[Boltzmann equation in PET-MAD, on a structure that the potential relaxed and DFT didn't] AlRhO3 (space group R3c), temperature: 300: directionally averaged lattice contribution to the thermal conductivity at 300 K (MLFF + BTE) = 36.38 W m⁻¹ K⁻¹, κL along the highest-κL direction (BTE, MLIP, 300 K) = 37.26 W m⁻¹ K⁻¹, phonon thermal conductivity κph in the direction where it is lowest, from the Boltzmann equation with an ML potential at 300 K = 35.93 W m⁻¹ K⁻¹, κph anisotropy ratio (max/min, 300 K, MLFF + BTE) = 1.04, average lattice thermal conductivity without isotope scattering at 300 K from the Boltzmann transport equation with a machine-learned interatomic potential = 36.40 W m⁻¹ K⁻¹, average phonon linewidth as a percentage of frequency at 300 K from a BTE calculation with a machine learning potential (MLP) = 0.6 %
[Boltzmann equation in PET-MAD, on a structure that the potential relaxed and DFT didn't] trigonal Na2Nb2TeS3 (space group P3m1), temperature: 300: directionally averaged lattice contribution to the thermal conductivity at 300 K (MLFF + BTE) = 8.13 W m⁻¹ K⁻¹, κL along the highest-κL direction (BTE, MLIP, 300 K) = 11.41 W m⁻¹ K⁻¹, phonon thermal conductivity κph in the direction where it is lowest, from the Boltzmann equation with an ML potential at 300 K = 1.58 W m⁻¹ K⁻¹, κph anisotropy ratio (max/min, 300 K, MLFF + BTE) = 7.23, average lattice thermal conductivity without isotope scattering at 300 K from the Boltzmann transport equation with a machine-learned interatomic potential = 8.25 W m⁻¹ K⁻¹, average phonon linewidth as a percentage of frequency at 300 K from a BTE calculation with a machine learning potential (MLP) = 1.0 %
[Boltzmann equation in PET-MAD, on a structure that the potential relaxed and DFT didn't] KBeAs (space group P-6m2), temperature: 300, grain: 50: directionally averaged lattice contribution to the thermal conductivity at 300 K (MLFF + BTE) = 15.43 W m⁻¹ K⁻¹, κL along the highest-κL direction (BTE, MLIP, 300 K) = 20.97 W m⁻¹ K⁻¹, phonon thermal conductivity κph in the direction where it is lowest, from the Boltzmann equation with an ML potential at 300 K = 4.36 W m⁻¹ K⁻¹, κph anisotropy ratio (max/min, 300 K, MLFF + BTE) = 4.81, average lattice thermal conductivity without isotope scattering at 300 K from the Boltzmann transport equation with a machine-learned interatomic potential = 15.72 W m⁻¹ K⁻¹, average phonon linewidth as a percentage of frequency at 300 K from a BTE calculation with a machine learning potential (MLP) = 0.6 %
[Boltzmann equation in PET-OMAD (on a structure that the potential relaxed and DFT didn't)] marcasite-type osmium diphosphide, temperature: 300: directionally averaged lattice contribution to the thermal conductivity at 300 K (MLFF + BTE) = 34.90 W m⁻¹ K⁻¹, κL along the highest-κL direction (BTE, MLIP, 300 K) = 40.30 W m⁻¹ K⁻¹, phonon thermal conductivity κph in the direction where it is lowest, from the Boltzmann equation with an ML potential at 300 K = 28.7 W m⁻¹ K⁻¹, κph anisotropy ratio (max/min, 300 K, MLFF + BTE) = 1.41, average lattice thermal conductivity without isotope scattering at 300 K from the Boltzmann transport equation with a machine-learned interatomic potential = 35.40 W m⁻¹ K⁻¹, average phonon linewidth as a percentage of frequency at 300 K from a BTE calculation with a machine learning potential (MLP) = 0.6 %
[Boltzmann equation in PET-MAD, on a structure that the potential relaxed and DFT didn't] hexagonal silver cobalt oxide (AgCoO2) (space group P63/mmc), temperature: 300: directionally averaged lattice contribution to the thermal conductivity at 300 K (MLFF + BTE) = 75.17 W m⁻¹ K⁻¹, κL along the highest-κL direction (BTE, MLIP, 300 K) = 94.18 W m⁻¹ K⁻¹, phonon thermal conductivity κph in the direction where it is lowest, from the Boltzmann equation with an ML potential at 300 K = 37.14 W m⁻¹ K⁻¹, κph anisotropy ratio (max/min, 300 K, MLFF + BTE) = 2.54, average lattice thermal conductivity without isotope scattering at 300 K from the Boltzmann transport equation with a machine-learned interatomic potential = 76.53 W m⁻¹ K⁻¹, average phonon linewidth as a percentage of frequency at 300 K from a BTE calculation with a machine learning potential (MLP) = 0.4 %
[Boltzmann equation in PET-MAD, on a structure that the potential relaxed and DFT didn't] monoclinic rubidium silver cadmium sulfide (RbAgCdS2) (space group P21/c), temperature: 300: directionally averaged lattice contribution to the thermal conductivity at 300 K (MLFF + BTE) = 0.46 W m⁻¹ K⁻¹, κL along the highest-κL direction (BTE, MLIP, 300 K) = 0.51 W m⁻¹ K⁻¹, phonon thermal conductivity κph in the direction where it is lowest, from the Boltzmann equation with an ML potential at 300 K = 0.41 W m⁻¹ K⁻¹, κph anisotropy ratio (max/min, 300 K, MLFF + BTE) = 1.26, average lattice thermal conductivity without isotope scattering at 300 K from the Boltzmann transport equation with a machine-learned interatomic potential = 0.46 W m⁻¹ K⁻¹, average phonon linewidth as a percentage of frequency at 300 K from a BTE calculation with a machine learning potential (MLP) = 7.0 %
[Boltzmann equation in PET-MAD, on a structure that the potential relaxed and DFT didn't] orthorhombic ordered Na0.5Li2.5N (space group Imm2), temperature: 300: directionally averaged lattice contribution to the thermal conductivity at 300 K (MLFF + BTE) = 4.88 W m⁻¹ K⁻¹, κL along the highest-κL direction (BTE, MLIP, 300 K) = 5.32 W m⁻¹ K⁻¹, phonon thermal conductivity κph in the direction where it is lowest, from the Boltzmann equation with an ML potential at 300 K = 4.52 W m⁻¹ K⁻¹, κph anisotropy ratio (max/min, 300 K, MLFF + BTE) = 1.18, average lattice thermal conductivity without isotope scattering at 300 K from the Boltzmann transport equation with a machine-learned interatomic potential = 4.93 W m⁻¹ K⁻¹, average phonon linewidth as a percentage of frequency at 300 K from a BTE calculation with a machine learning potential (MLP) = 4.9 %
[Boltzmann equation in PET-MAD, on a structure that the potential relaxed and DFT didn't] ZnHfN2 (space group P3m1), temperature: 300: directionally averaged lattice contribution to the thermal conductivity at 300 K (MLFF + BTE) = 10.73 W m⁻¹ K⁻¹, κL along the highest-κL direction (BTE, MLIP, 300 K) = 11.43 W m⁻¹ K⁻¹, phonon thermal conductivity κph in the direction where it is lowest, from the Boltzmann equation with an ML potential at 300 K = 9.33 W m⁻¹ K⁻¹, κph anisotropy ratio (max/min, 300 K, MLFF + BTE) = 1.23, average lattice thermal conductivity without isotope scattering at 300 K from the Boltzmann transport equation with a machine-learned interatomic potential = 10.89 W m⁻¹ K⁻¹, average phonon linewidth as a percentage of frequency at 300 K from a BTE calculation with a machine learning potential (MLP) = 2.9 %
[Boltzmann equation in PET-MAD, on a structure that the potential relaxed and DFT didn't] hexagonal strontium gallium nitride (Sr3GaN3) (space group P63/m), temperature: 300: directionally averaged lattice contribution to the thermal conductivity at 300 K (MLFF + BTE) = 5.35 W m⁻¹ K⁻¹, κL along the highest-κL direction (BTE, MLIP, 300 K) = 6.88 W m⁻¹ K⁻¹, phonon thermal conductivity κph in the direction where it is lowest, from the Boltzmann equation with an ML potential at 300 K = 4.58 W m⁻¹ K⁻¹, κph anisotropy ratio (max/min, 300 K, MLFF + BTE) = 1.50, average lattice thermal conductivity without isotope scattering at 300 K from the Boltzmann transport equation with a machine-learned interatomic potential = 5.38 W m⁻¹ K⁻¹, average phonon linewidth as a percentage of frequency at 300 K from a BTE calculation with a machine learning potential (MLP) = 2.0 %
[Boltzmann equation in PET-MAD, on a structure that the potential relaxed and DFT didn't] rhombohedral potassium silver arsenide (K3Ag3As2) (space group R-3m), temperature: 300: directionally averaged lattice contribution to the thermal conductivity at 300 K (MLFF + BTE) = 0.65 W m⁻¹ K⁻¹, κL along the highest-κL direction (BTE, MLIP, 300 K) = 0.68 W m⁻¹ K⁻¹, phonon thermal conductivity κph in the direction where it is lowest, from the Boltzmann equation with an ML potential at 300 K = 0.59 W m⁻¹ K⁻¹, κph anisotropy ratio (max/min, 300 K, MLFF + BTE) = 1.15, average lattice thermal conductivity without isotope scattering at 300 K from the Boltzmann transport equation with a machine-learned interatomic potential = 0.65 W m⁻¹ K⁻¹, average phonon linewidth as a percentage of frequency at 300 K from a BTE calculation with a machine learning potential (MLP) = 4.6 %
[Boltzmann equation in PET-MAD, on a structure that the potential relaxed and DFT didn't] tetragonal calcium zinc nitride (Ca2ZnN2) (space group I4/mmm), temperature: 300: directionally averaged lattice contribution to the thermal conductivity at 300 K (MLFF + BTE) = 10.13 W m⁻¹ K⁻¹, κL along the highest-κL direction (BTE, MLIP, 300 K) = 10.83 W m⁻¹ K⁻¹, phonon thermal conductivity κph in the direction where it is lowest, from the Boltzmann equation with an ML potential at 300 K = 9.78 W m⁻¹ K⁻¹, κph anisotropy ratio (max/min, 300 K, MLFF + BTE) = 1.11, average lattice thermal conductivity without isotope scattering at 300 K from the Boltzmann transport equation with a machine-learned interatomic potential = 10.64 W m⁻¹ K⁻¹, average phonon linewidth as a percentage of frequency at 300 K from a BTE calculation with a machine learning potential (MLP) = 1.8 %
[Boltzmann equation in PET-MAD, on a structure that the potential relaxed and DFT didn't] orthorhombic lutetium yttrium scandium oxide (LuYSc2O6) (space group Pmc21), temperature: 300: directionally averaged lattice contribution to the thermal conductivity at 300 K (MLFF + BTE) = 2.23 W m⁻¹ K⁻¹, κL along the highest-κL direction (BTE, MLIP, 300 K) = 2.30 W m⁻¹ K⁻¹, phonon thermal conductivity κph in the direction where it is lowest, from the Boltzmann equation with an ML potential at 300 K = 2.09 W m⁻¹ K⁻¹, κph anisotropy ratio (max/min, 300 K, MLFF + BTE) = 1.10, average lattice thermal conductivity without isotope scattering at 300 K from the Boltzmann transport equation with a machine-learned interatomic potential = 2.23 W m⁻¹ K⁻¹, average phonon linewidth as a percentage of frequency at 300 K from a BTE calculation with a machine learning potential (MLP) = 4.1 %
[Boltzmann equation in PET-MAD, on a structure that the potential relaxed and DFT didn't] rhombohedral magnesium hafnium titanium nitride (Mg2HfTiN4) (space group R-3m), temperature: 300: directionally averaged lattice contribution to the thermal conductivity at 300 K (MLFF + BTE) = 4.93 W m⁻¹ K⁻¹, κL along the highest-κL direction (BTE, MLIP, 300 K) = 6.41 W m⁻¹ K⁻¹, phonon thermal conductivity κph in the direction where it is lowest, from the Boltzmann equation with an ML potential at 300 K = 1.96 W m⁻¹ K⁻¹, κph anisotropy ratio (max/min, 300 K, MLFF + BTE) = 3.27, average lattice thermal conductivity without isotope scattering at 300 K from the Boltzmann transport equation with a machine-learned interatomic potential = 5.00 W m⁻¹ K⁻¹, average phonon linewidth as a percentage of frequency at 300 K from a BTE calculation with a machine learning potential (MLP) = 7.3 %
[Boltzmann equation in PET-MAD, on a structure that the potential relaxed and DFT didn't] orthorhombic Zn2SbI (space group Pna21), temperature: 300: directionally averaged lattice contribution to the thermal conductivity at 300 K (MLFF + BTE) = 0.63 W m⁻¹ K⁻¹, κL along the highest-κL direction (BTE, MLIP, 300 K) = 0.72 W m⁻¹ K⁻¹, phonon thermal conductivity κph in the direction where it is lowest, from the Boltzmann equation with an ML potential at 300 K = 0.58 W m⁻¹ K⁻¹, κph anisotropy ratio (max/min, 300 K, MLFF + BTE) = 1.24, average lattice thermal conductivity without isotope scattering at 300 K from the Boltzmann transport equation with a machine-learned interatomic potential = 0.64 W m⁻¹ K⁻¹, average phonon linewidth as a percentage of frequency at 300 K from a BTE calculation with a machine learning potential (MLP) = 7.3 %
[Boltzmann equation in PET-MAD, on a structure that the potential relaxed and DFT didn't] La2ZnO2I4 (space group P-4m2), temperature: 300: directionally averaged lattice contribution to the thermal conductivity at 300 K (MLFF + BTE) = 2.84 W m⁻¹ K⁻¹, κL along the highest-κL direction (BTE, MLIP, 300 K) = 4.18 W m⁻¹ K⁻¹, phonon thermal conductivity κph in the direction where it is lowest, from the Boltzmann equation with an ML potential at 300 K = 0.14 W m⁻¹ K⁻¹, κph anisotropy ratio (max/min, 300 K, MLFF + BTE) = 29.25, average lattice thermal conductivity without isotope scattering at 300 K from the Boltzmann transport equation with a machine-learned interatomic potential = 2.85 W m⁻¹ K⁻¹, average phonon linewidth as a percentage of frequency at 300 K from a BTE calculation with a machine learning potential (MLP) = 2.0 %
[Boltzmann equation in PET-MAD, on a structure that the potential relaxed and DFT didn't] tetragonal barium silver mercury oxide (BaAg2Hg2O4) (space group P4/nbm), temperature: 300: directionally averaged lattice contribution to the thermal conductivity at 300 K (MLFF + BTE) = 1.37 W m⁻¹ K⁻¹, κL along the highest-κL direction (BTE, MLIP, 300 K) = 1.54 W m⁻¹ K⁻¹, phonon thermal conductivity κph in the direction where it is lowest, from the Boltzmann equation with an ML potential at 300 K = 1.28 W m⁻¹ K⁻¹, κph anisotropy ratio (max/min, 300 K, MLFF + BTE) = 1.20, average lattice thermal conductivity without isotope scattering at 300 K from the Boltzmann transport equation with a machine-learned interatomic potential = 1.37 W m⁻¹ K⁻¹, average phonon linewidth as a percentage of frequency at 300 K from a BTE calculation with a machine learning potential (MLP) = 4.3 %
[Boltzmann equation in PET-MAD, on a structure that the potential relaxed and DFT didn't] β-PtO2 (space group Pnnm), temperature: 300: directionally averaged lattice contribution to the thermal conductivity at 300 K (MLFF + BTE) = 54.20 W m⁻¹ K⁻¹, κL along the highest-κL direction (BTE, MLIP, 300 K) = 76.75 W m⁻¹ K⁻¹, phonon thermal conductivity κph in the direction where it is lowest, from the Boltzmann equation with an ML potential at 300 K = 42.62 W m⁻¹ K⁻¹, κph anisotropy ratio (max/min, 300 K, MLFF + BTE) = 1.80, average lattice thermal conductivity without isotope scattering at 300 K from the Boltzmann transport equation with a machine-learned interatomic potential = 55.06 W m⁻¹ K⁻¹, average phonon linewidth as a percentage of frequency at 300 K from a BTE calculation with a machine learning potential (MLP) = 0.5 %
[Boltzmann equation in PET-MAD, on a structure that the potential relaxed and DFT didn't] orthorhombic barium carbonate (space group Pnma), temperature: 300: directionally averaged lattice contribution to the thermal conductivity at 300 K (MLFF + BTE) = 2.12 W m⁻¹ K⁻¹, κL along the highest-κL direction (BTE, MLIP, 300 K) = 2.25 W m⁻¹ K⁻¹, phonon thermal conductivity κph in the direction where it is lowest, from the Boltzmann equation with an ML potential at 300 K = 1.99 W m⁻¹ K⁻¹, κph anisotropy ratio (max/min, 300 K, MLFF + BTE) = 1.13, average lattice thermal conductivity without isotope scattering at 300 K from the Boltzmann transport equation with a machine-learned interatomic potential = 2.13 W m⁻¹ K⁻¹, average phonon linewidth as a percentage of frequency at 300 K from a BTE calculation with a machine learning potential (MLP) = 5.3 % [experiment: thermal conductivity = 2.3 W/(m K) (polycrystal, 99% dense, 308 K, steady state)]